Computed values

Compound; Space group; System; Method; Remark; Result; expt.
Zr12Nb3Ni15In10Bi5; C2; -; revTPSS; -; volume 18.8 Å³ per atom; -
Cu2CdGeSe2S2; C2; -; DFT (r2SCAN); -; formation energy -0.47 eV per atom; -
barium calcium platinum arsenide BaCaPtAs2; Cmc21; -; DFT (r2SCAN); -; formation energy -1.20 eV per atom; -
cesium tin germanide Cs4SnGe8; Pmn21; -; DFT (r2SCAN); -; magnetic moment 0.00 μB per atom; -
chromium niobium vanadium oxide CrNbVO6; P-421m; double counting: following, bands: r2scan, kelvin: 600; r2SCAN+DMFT at 600 K, paramagnetic; -; paramagnet's largest lasting local moment along one axis by DMFT 2.90 μB; -
calcium carbide Ca2C; Fm-3m; -; DFT (r2SCAN); -; volume 20.4 Å³ per atom; -
MgTa2Mn; P4/mmm; -; DFT (r2SCAN); -; "density 10.88 g/cm³; energy above competing phases 132 meV/atom; cohesive energy 5.15 eV/atom; states at Fermi level 0.59 per eV per atom"; -
lithium erbium oxide LiErO2; I41/amd; -; DD-RSH-CAM; 4f levels left out; theoretical excess of the least direct gap over the band gap by DD-RSH-CAM 0.03 eV; -
tin niobium telluride Sn3NbTe5; P312; -; r2SCAN+rVV10; -; formation energy -0.33 eV per atom; -
lithium orthoplumbate; Cmcm; -; DFT (r2SCAN); -; volume 10.9 Å³ per atom; volume 10.99 Å³/atom (diffraction)
copper iron hafnium oxide CuFeHf2O6; Pc; -; r2SCAN+U; -; "density 7.77 g/cm³; energy above competing phases 46 meV/atom"; -
Zr2Pb; I4/mmm; -; r2SCAN+rVV10; -; magnetic moment 0.00 μB per atom; -
Ta3Fe2Si; C2/m; -; DFT (r2SCAN); -; volume 14.4 Å³ per atom; -
yttrium manganese carbide YMnC2; Pnma; -; DFT (r2SCAN); -; theoretical band gap 0.00 eV; -
iron molybdenum oxide Fe3MoO6; Ia-3; -; r2SCAN+U; -; "gain of a non-collinear order over the lowest collinear one 2.9 meV per magnetic atom; gain of a non-collinear order with the crystal held 5.3 meV per magnetic atom; gain of a non-coplanar order over the lowest flat or collinear one 2.5 meV per magnetic atom; gain of the lowest order found, collinear or not, over the try's own 2.9 meV per magnetic atom; angle between the nearest spins that lie on no one line 142 °; net moment per magnetic atom with spins free to turn 0.00 μB"; -
lithium copper arsenide Li2CuAs; F-43m; -; HSE06 under pressure (with r2SCAN's cells and pressures); -; least direct HSE06 gap's slope with the logarithm of the volume -6.01 eV; -